First-principles data

formula	symmetry	case	theory	remark	result	observed
ordered In0.5Ga1.5O3	#8	+1.2% biaxial strain in the (100) plane	vdW-DF-C09	doubtful	hole mass (harmonic mean over directions) 0.580 m_e	-
TaNbP2	Imm2	-	WC	doubtful: it includes the strain energy of another functional's geometry	formation energy -1.05 eV/atom	-
ZrSi2	I4/mmm	-	PET-OMAD-S (machine-learned potential)	-	lowest optical phonon at the zone centre (negative if imaginary) 183.2 cm⁻¹	-
tetragonal LaOCl	P4/nmm	-3% biaxial strain in the (001) plane	PBE	-	static dielectric constant 15.0	LaOCl (P4/nmm): static permittivity 10.8 (nanostructure, along c)
AuCuIn4	#97	-	MACE-MPA-0 (machine-learned potential)	without LO-TO splitting	highest zone-center phonon 163 cm-1	-
TiTaNbNi9	#99	-	MACE-MPA-0 (machine-learned potential)	without LO-TO splitting	highest zone-center phonon 244 cm-1	-
A15 Ti3Ir	-	-3% biaxial strain in the (111) plane	PW91	-	density of states within about 0.2 eV of the Fermi level 1.221 states/eV per atom	-
ordered Ta1.5Nb0.5O5	#8	-0.75% biaxial strain in the (100) plane	PBEsol	doubtful	electron effective mass 0.55 m_e	-
LiH2OCl	#63	-	HSE06@PBE	-	calculated smallest direct gap 7.084 eV	-
ordered W0.5Mo0.5Te2	#187	-	rVV10	-	lowest optical phonon at the zone centre (negative if imaginary) 21.97 cm⁻¹	-
Mn2GaP3	#187	at 9 GPa	LDA	-	magnetic moment 0.10 μB/atom	-
ordered Si0.5Ge0.5	#187	-	LDA	-	elastic Debye temperature 452.0 K	-